crystal & space group & system & observed & functional & remark & result \\
\hline
L10 MnAl & - & - & - & SCAN & - & average volume per atom 13 Å3/atom \\
In$_{6}$N$_{2}$PAs$_{3}$ & P3m1, trigonal & - & - & LDA & - & theoretical energy band gap 0.0 eV \\
Ti$_{2}$ZrNi$_{4}$Sb$_{4}$ & I-42m, tetragonal & - & - & PBEsol+DMFT & - & theoretical energy band gap 0.6 eV \\
CdZnSi$_{2}$SbP$_{3}$ & P1, triclinic & at 8 GPa & - & revPBE0+SOC & - & theoretical minimum direct band gap 2.083 eV \\
RbMgScCl$_{6}$ & P312, trigonal & - & - & PBEsol & - & average volume per atom 29 Å3/atom \\
InHgBi$_{2}$As$_{2}$ & Pm, monoclinic & - & - & r2SCAN & without LO-TO splitting & highest phonon wavenumber at q = 0 (without LO–TO splitting) 151 cm^-1 \\
Cu$_{2}$IrAg & Pmmm, orthorhombic & - & - & MACE-MPA-0 (machine-learned potential) & - & average volume per atom 14 Å3/atom \\
AgNO$_{3}$ & R-3c, rhombohedral & - & AgNO3 (Pbca): volume = 12.97 Å³/atom (diffraction) & HSE06 & - & average volume per atom 14 Å3/atom \\
BaSrH3Cl & C2/m & - & - & r2SCAN & - & enthalpy of formation -1.2 eV/atom \\
Cd3SeTe2 & P3m1 & - & - & HSE06 & - & theoretical minimum direct band gap 1.117 eV \\
cubic Zr$_{3}$N$_{4}$ & - & biaxially strained by +2% in the (001) plane & - & Hartree-Fock & - & E(ε) − E(0) 2.449 meV atom⁻¹; ⟨σ$_{∥}$⟩ (tension positive) 0.994 GPa \\
TiPtNiZn & I-4m2 & - & - & MACE-MPA-0 (machine-learned potential) & - & G$_{H}$ 60.97 GPa; E$_{Hill}$ 164.2 GPa; single-crystal elastic constant C11 224.2 GPa; single-crystal elastic constant C12 141.0 GPa; single-crystal elastic constant C13 162.2 GPa; single-crystal elastic constant C33 235.0 GPa \\
Si$_{4}$C$_{3}$Ge & P-43m, cubic & biaxially strained by -3% in the (001) plane & - & PBEsol & - & intrinsic resistivity at 300 K 38 μΩ cm \\
ScHfN & P-6m2, hexagonal & - & - & r2SCAN-L & - & average volume per atom 15 Å3/atom \\
InGa2AlN2As2 & Pm & at 6 GPa & - & PET-OMat-S (machine-learned potential) & without LO-TO splitting & highest phonon wavenumber at q = 0 (without LO–TO splitting) 590 cm^-1 \\
LaY & P4/mmm & - & - & PET-OMAD-S (machine-learned potential) & - & G$_{H}$ 10.81 GPa; E$_{Hill}$ 28.98 GPa; highest zone-center phonon frequency of the computed cell 121.8 cm^-1; Poisson's ratio (Hill) 0.341; longitudinal acoustic velocity (polycrystalline average) 2.776 km/s; polycrystalline transverse sound velocity 1.364 km/s \\
KBrCl2 & P63/mmc & - & - & r2SCAN+D3(BJ) & - & theoretical minimum direct band gap 2.659 eV \\
Ba$_{2}$LaTaSe$_{6}$ & R-3, rhombohedral & - & - & r2SCAN+D3(BJ) & - & theoretical minimum direct band gap 1.104 eV \\
1T-SiTe$_{2}$ & - & - & - & LDA & - & frequency of the lowest Γ-point optical mode (negative values denote imaginary frequencies) 84.54 cm^-1 \\
Cd$_{3}$Zn$_{3}$SeTe$_{5}$ & P3m1, trigonal & - & - & HSE06 & - & a 4.430 Å; cell parameter along the c axis 21.98 Å; D$_{calc}$ 5.559 g/cm³; mean nearest-neighbour (NN) spacing 2.686 Å; shortest center-to-vertex distance in the Se coordination polyhedron 2.476 Å; maximum first-shell bond length around selenium 2.642 Å \\
NiSi & Pmmn & on the lattice of NiAl & NiSi (Pnma): highest zone-centre phonon = 398 cm⁻¹ (film, Raman scattering at room temperature) & PET-MAD-S 1.6 (machine-learned potential) & without LO-TO splitting & highest phonon wavenumber at q = 0 (without LO–TO splitting) 303 cm^-1 \\
LaLuZrGa$_{2}$ & F222, orthorhombic & - & - & LDA & doubtful: it includes the strain energy of another functional's geometry & LaLu$_{2}$Ga$_{2}$–LaZr$_{2}$Ga$_{2}$ mixing energy (I4/mmm endmembers as reference) 36.96 meV atom⁻¹ \\
AgHg$_{2}$InSe$_{4}$ & I-42m, tetragonal & - & - & PET-MAD-S 1.6 (machine-learned potential) & - & G$_{H}$ 10.58 GPa; E$_{Hill}$ 29.53 GPa; single-crystal elastic constant C11 54.48 GPa; single-crystal elastic constant C12 44.81 GPa; single-crystal elastic constant C13 42.97 GPa; single-crystal elastic constant C33 54.36 GPa \\
Sr2Mg2PdPtSi4 & C222 & +2.25% biaxial strain in the (100) plane & - & r2SCAN & - & maximum first-shell bond length around magnesium 2.649 Å; out-of-plane strain normal to (100) -1.437 % \\
Al$_{5}$As$_{4}$Sb & I-4m2, tetragonal & - & - & PBEsol & - & single-crystal elastic constant C33 99.94 GPa; single-crystal elastic constant C44 47.00 GPa; Poisson's ratio (Hill) 0.270; Vickers hardness (empirical model) 5.544 GPa; longitudinal acoustic velocity (polycrystalline average) 5.508 km/s; polycrystalline transverse sound velocity 3.090 km/s \\
Zr$_{4}$CO & P2/m, monoclinic & - & - & r2SCAN & - & K$_{0}$ 146 GPa \\
Rh$_{2}$NiGe & P4/mmm, tetragonal & - & - & r2SCAN & - & enthalpy of formation -0.3 eV/atom \\
Au$_{3}$Hg$_{2}$In$_{3}$Te$_{8}$ & P-4, tetragonal & - & - & AM05 & doubtful: it includes the strain energy of another functional's geometry & enthalpy of formation -0.1 eV/atom \\
In3AlSb4 & I-42m & - & - & LDA & - & average volume per atom 32 Å3/atom \\
Sc$_{3}$Pd$_{2}$Al$_{3}$Si & P-62m, hexagonal & - & - & PET-OMAD-S (machine-learned potential) & - & K$_{0}$ 105 GPa \\
GaAl2N2P & P3m1 & -0.75% uniaxial strain along [11-20] & - & PBEsol & - & average volume per atom 14 Å3/atom \\
CdGeAsSb & Cc & +2% biaxial strain in the (100) plane & - & LDA & - & E(ε) − E(0) 7.433 meV atom⁻¹; ⟨σ$_{∥}$⟩ (tension positive) 2.146 GPa \\